NbMoTe₄ (niobium molybdenum telluride) (space group P-3m1) (biaxially strained by +2% in the (0001) plane) was studied in r2SCAN+rVV10, where its V/N equals 27.2 Å3/atom.
Within PET-OMAD-S (machine-learned potential), Ga₂Al₄AsP₅ (space group P3m1) is found to have an elastic stiffness coefficient c44 of 36.66 GPa, a νH of 0.273, a Vickers hardness (empirical model) of 6.344 GPa, a longitudinal sound speed in the polycrystalline material of 6.499 km s⁻¹, a polycrystalline shear wave velocity of 3.632 km s⁻¹ and a ΘD (elastic) of 438.2 K.
Experimentally, Sr3SiO (Pnma) has an optical gap of 0.84 eV (from a Tauc plot for a direct gap, at room temperature, by diffuse reflectance, on a pressed powder). Within PBEsol+D3(BJ), orthorhombic antiperovskite Sr₃SiO is found to have a theoretical electronic band gap of 0.28 eV.
PrCO (space group C2/m) (same cell size and shape as LaCO) was studied in PBEsol, where its average nearest-neighbor distance ⟨dNN⟩ equals 1.974 Å and its mean distance between the praseodymium site and the 4 closest atoms equals 2.379 Å.